{"compound": "Ni₃Sn₄", "space_group": "R3̄m, no. 166", "system": "neutral Ni-on-Sn antisite defect (6-fold site), 28-atom supercell", "method": "r2SCAN", "DOS near EF (about ±0.4 eV) [states/eV per atom]": 0.489}
{"compound": "BeGePAs", "space_group": "I2₁2₁2₁, no. 24", "system": "neutral vacant P site, 64-atom supercell", "method": "PBEsol", "remark": "doubtful", "net spin magnetic moment per cell [Bohr magnetons]": 0.500, "largest atomic spin magnetic moment [Bohr magnetons]": 0.059}
{"compound": "SrCa₂YSe₄", "space_group": "P2/m, no. 10", "system": "neutral vacant Y site, 32-atom supercell", "method": "PBEsol", "DOS near EF (about ±0.4 eV) [states/eV per atom]": 0.147}
{"compound": "Zr₃FeCu", "space_group": "C2/m, no. 12", "method": "r2SCAN", "computed band-gap energy [eV]": 0.00}
{"compound": "LaLuW₃O₁₂", "space_group": "Cc, no. 9", "method": "PET-OMAD-S (machine-learned potential)", "K0 [GPa]": 48}
{"compound": "ordered Hf₀.₅Ti₀.₅Te₂", "space_group": "P2/m, no. 10", "system": "ultrathin sheet, 1 monolayer", "method": "optB88-vdW", "work function [eV]": 5.05}
{"compound": "LiBaBi(1 0 0) surface", "space_group": "P4/nmm, no. 129", "system": "10.0-Å-thick slab", "method": "HSE06", "computed band-gap energy [eV]": 0.91}
{"compound": "vacancy-ordered double perovskite Rb2SnCl6", "space_group": "Fm-3m", "method": "r2SCAN", "volume [Å³ per atom]": 29.3, "lab value": "volume 28.94 Å³/atom (diffraction)"}
{"compound": "TiMoCN", "space_group": "P-3m1", "system": "neutral Ti vacancy (next to 6 C), 32-atom cell, from the pure elements", "method": "r2SCAN", "formation energy E_f [eV]": 4.60}
{"compound": "ordered Ge₀.₅Si₀.₅O₂(0 0 1) surface", "space_group": "P4̄2₁m, no. 113", "system": "16.7-Å-thick slab", "method": "r2SCAN", "computed band-gap energy [eV]": 1.62}
{"compound": "BaCaMg", "space_group": "I4mm, no. 107", "method": "r2SCAN+rVV10", "DOS near EF (about ±0.4 eV) [states/eV per atom]": 1.028}
{"compound": "LaYGa₂(1 1 0) surface", "space_group": "P4/mmm, no. 123", "system": "20.5-Å-thick slab", "method": "optB88-vdW", "remark": "doubtful: it includes the strain energy of another functional's geometry", "surface energy γ [J m⁻²]": 1.06}
{"compound": "InGa3PAs3", "space_group": "R3m", "system": "neutral Ga vacancy (site 2 of 3), 32-atom cell", "method": "HSE06", "computed widest band gap in the vicinity of the Fermi level [eV]": 0.930, "computed energy gap between occupied and unoccupied states [eV]": 0.000}
{"compound": "TiSnSb", "space_group": "Fddd", "method": "LDA", "DOS near EF (about ±0.4 eV) [states/eV per atom]": 0.647}
{"compound": "Mn3Ni", "space_group": "P63/mmc", "system": "(10-10) surface, 4.3 Å film", "method": "PBEsol", "surface energy γ [J m⁻²]": 3.03}
{"compound": "TiS", "space_group": "P-6m2", "system": "P substituting for S, 1 in 27", "method": "r2SCAN+D3(BJ)", "DOS near EF (about ±0.4 eV) [states/eV per atom]": 0.315}
{"compound": "Bi₆Cu₂SiGeSe₁₄", "space_group": "P3, no. 143", "method": "MACE-MPA-0 (machine-learned potential)", "volume [Å³ per atom]": 27.6}
{"compound": "ordered inverse spinel Zn₂TiO₄", "system": "Ti-site Sc, sublattice concentration 1/4", "method": "DSH", "remark": "doubtful: a hybrid seldom loses a moment, so this one has probably kept a false state from its start", "computed widest band gap in the vicinity of the Fermi level [eV]": 4.003, "computed energy gap between occupied and unoccupied states [eV]": 0.000, "net spin magnetic moment per cell [Bohr magnetons]": 0.000, "largest atomic spin magnetic moment [Bohr magnetons]": 0.233, "lab value": "undoped Zn2TiO4 (cubic inverse spinel, Fd-3m): optical gap 3.56 eV (direct Tauc plot, phase assigned within multiphase powder, diffuse reflectance Tauc plot)"}
{"compound": "V₂MoPd", "space_group": "P4/mmm, no. 123", "method": "r2SCAN+SOC", "volume [Å³ per atom]": 14.3}
{"compound": "wurtzite InAs", "space_group": "P6₃mc, no. 186", "system": "In-site Nb, sublattice concentration 1/18", "method": "r2SCAN", "lattice constant a [Å]": 4.311, "c [Å]": 7.081, "average distance from the dopant site to its 4 nearest neighbors [Å]": 2.562, "atomic volume change ΔΩ/Ω0 [%]": 0.047}
{"compound": "Cs2SnF6", "space_group": "P-3m1", "method": "PBEsol", "highest zone-center phonon frequency of the computed cell [cm^-1]": 534.2}
{"compound": "Ni₁₂P₅", "space_group": "P1̄, no. 2", "system": "neutral Ni-on-P antisite defect (10-fold site), P-rich limit, 34-atom supercell", "method": "r2SCAN+rVV10", "formation energy E_f [eV]": 3.16}
{"compound": "RbSrCl₂Br(1 0 0) surface", "space_group": "P4/mbm, no. 127", "system": "11.4-Å-thick slab", "method": "PBEsol", "surface energy γ [J m⁻²]": 0.23}
{"compound": "TiVO₄", "system": "(010) surface slab, ~8 Å slab cut parallel to {100} of the tetragonal parent structure, with Se occupying the outermost O sites", "method": "HSE06", "E_vac − E_VBM [eV]": 6.18}